Computed values

wurtzite InN [P63mc], (11-20) surface, 5.3 Å film
functional: DFT (PBE)
calculated lowest direct bandgap: 0.459 eV
measured: bulk InN (wurtzite, P63mc): band gap = 0.7 eV (298 K, approximate)

rhombohedral Rh3Pb2Se2 [R-3m, no. 166], neutral antisite Rh on the Pb sublattice (6-fold site), 28-atom simulation cell, with respect to the elemental phases
functional: LAK
remark: doubtful: it includes the strain energy of another functional's geometry
E_f: 1.79 eV

monoclinic IrNi7Ge2Si6 [Pm, no. 6], neutral interstitial Si, calculated in a cell of 32 atoms
functional: DFT (PBE)
mean density of states in a window of roughly ±0.4 eV centred on EF: 0.308 states/eV per atom

Sb4SeTe5 [C2/m], sheet, 1 layer
functional: LAK
valence band maximum below the vacuum level: 4.83 eV

orthorhombic SnSi5 [Imm2, no. 44]
functional: HSE06@PBE
calculated band gap: 0.86 eV

tetragonal Ni6InAs [P4/mmm, no. 123], In-site Hg, site fraction 1/4
functional: PET-OMat-S (machine-learned potential)
energy of substitution: 1.11 eV

bcc In (111) surface, 5.5 Å thick layer
functional: r2SCAN+rVV10
work function: 4.23 eV
measured: In (I4/mmm): work function = 4.12 eV

trigonal AuCuSn2 (11-20) surface [P-3m1, no. 164], 4.2 Å thick layer
functional: PBEsol+D3
remark: doubtful: it includes the strain energy of another functional's geometry
γ_surf: 1.26 J m-2

zincblende GaN (110) surface, 9.5 Å thick layer
functional: PBE0@PBE
calculated band gap: 3.49 eV
measured: bulk GaN (zincblende, F-43m): band gap = 3.3 eV (direct)

orthorhombic YScInN3 (010) surface [Imm2, no. 44], 4.7 Å thick layer
functional: HSE06 hybrid DFT
EA: 2.02 eV

tetragonal Sc3InAlN5 [I4mm, no. 107]
functional: SevenNet-l3i5 (machine-learned potential)
ΔEf: -1.27 eV/atom

trigonal SnSi2Ge3 [P3m1, no. 156], Sn-site In, site fraction 1/4
functional: r2SCAN meta-GGA
mean density of states in a window of roughly ±0.4 eV centred on EF: 0.087 states/eV per atom

AgBiPCl, P-site S in a sheet, doped with 25% sulfur, biaxially strained in-plane by +1%
functional: DFT (PBEsol)
distance between the outermost atomic planes: 4.519 Å
doped-site bond distance d_avg, averaged over the 6 nearest neighbours: 2.764 Å
relative variation of the area per atom: 0.000 %

YSc4N5 [C2/m]
functional: MACE-MPA-0 (machine-learned potential)
ΔEf: -1.88 eV/atom

rhombohedral ZnIn2S4, In-site Sn (6-fold site), 12.5% Sn-doped
functional: PBE+D3(BJ)
remark: doubtful: the moment doesn't fit the electron count, so bands are partly filled on this k-mesh
net spin magnetic moment per cell: 0.608 μB
highest spin moment of any atom: 0.142 μB

awaruite (Ni3Fe), (111)-oriented surface, 8.2 Å thick layer
functional: DFT (PBE)
remark: doubtful
mean density of states in a window of roughly ±0.2 eV centred on EF: 0.857 states/eV per atom
spin polarization near the Fermi level: -68.54 %